- monoclinic La3NOS2 in C2/m, No. 12: r²SCAN formation energy -2.67 eV per atom
- orthorhombic TaMoAu2 in Pmmm, No. 47: MACE-MPA-0 (machine-learned potential) formation energy 0.11 eV per atom
- monoclinic Sr2ZnO2Br2 in C2/m, No. 12: optB86b-vdW (remark: doubtful: it includes the strain energy of another functional's geometry) formation energy -2.41 eV per atom
- orthorhombic InGa2P3 in Imm2, No. 44: GGA-PBEsol formation energy -0.33 eV per atom
- tetragonal HfMn3P2 in I4mm, No. 107: r²SCAN formation energy -0.74 eV per atom
- monoclinic Ca6SeTe3S2 in C2, No. 5: r2SCAN+D3(BJ)-ATM formation energy -2.17 eV per atom
- monoclinic Mg2PtAuGa in C2/c, No. 15: r²SCAN formation energy -0.64 eV per atom
- rhombohedral TiVO3 in R3c, No. 161: r²SCAN (remark: not the ground state) formation energy -2.97 eV per atom
- orthorhombic Al6PSb5 in Pmm2, No. 25: GGA-PBEsol formation energy -0.17 eV per atom
- orthorhombic ordered Ge0.25Sn0.75Te0.75Se0.25 in Amm2, No. 38: WC (remark: doubtful: it includes the strain energy of another functional's geometry) formation energy -0.25 eV per atom
- trigonal ordered Hf0.5Zr0.5S1.5Te0.5 in P3m1, No. 156: OFR2 (remark: doubtful: it includes the strain energy of another functional's geometry) formation energy -1.50 eV per atom
- BaAlSn in P-6m2: SCAN formation energy -0.54 eV per atom
- trigonal Pt3Ag2 in P-3m1, No. 164: MS0 formation energy 0.01 eV per atom
- tetragonal Ga3P2Sb in P-4m2, No. 115: HSE formation energy -0.37 eV per atom
- orthorhombic CrIrSe in Cmcm, No. 63: LDA formation energy -0.28 eV per atom
- monoclinic ZrSnTe4 in P2/m, No. 10: LDA formation energy -0.45 eV per atom
- MgHfPt4Zn2 in P4/mmm: HSE (remark: doubtful: it includes the strain energy of another functional's geometry) formation energy -0.94 eV per atom
- In4AlSb3P2 in Cm: PET-OMAD-S (machine-learned potential) formation energy -0.13 eV per atom
- orthorhombic W2SiC in Imm2, No. 44: r2SCAN+SOC formation energy 0.30 eV per atom
- monoclinic ZnAl2ZrN4 in Pm, No. 6: LDA formation energy -1.35 eV per atom
- In3Ga2N5 in R3m: HSE formation energy -0.09 eV per atom
- tetragonal Ni2CuSn in I4/mmm, No. 139: PET-OMat-S (machine-learned potential) formation energy -0.15 eV per atom
- orthorhombic Cs3Rb3ZnHg2Te3 in Imm2, No. 44: GGA-PBEsol formation energy -0.64 eV per atom
- K2PtCl6-type K2RuBr6: r²SCAN formation energy -1.25 eV per atom
- HgZnSeTe in Cc: r²SCAN formation energy -0.45 eV per atom
- tetragonal ordered Cd0.25Hg0.25Zn0.5Se in P-42m, No. 111: HSE (remark: doubtful: it includes the strain energy of another functional's geometry) formation energy -0.69 eV per atom
- tetragonal ordered Mg0.5Zn0.5O in P4/mmm, No. 123: HSE (remark: doubtful: it includes the strain energy of another functional's geometry) formation energy -2.14 eV per atom
- MgPd2Ag3 in P6/mmm: GGA-PBEsol formation energy -0.06 eV per atom
- trigonal Pd2CuAl3 in P-3m1, No. 164: HSE formation energy -0.80 eV per atom
- trigonal Sn7Ge4Si in P3m1, No. 156: HSE formation energy 0.10 eV per atom
- chalcostibite CuSbS2: r2SCAN+SOC (remark: doubtful: it includes the strain energy of another functional's geometry) formation energy -0.33 eV per atom [experiment: formation enthalpy -127 kJ/mol (at 298 K, by electromotive force measurements)]
- orthorhombic Co4Pd in Immm, No. 71: PET-OMat-S (machine-learned potential) formation energy 0.04 eV per atom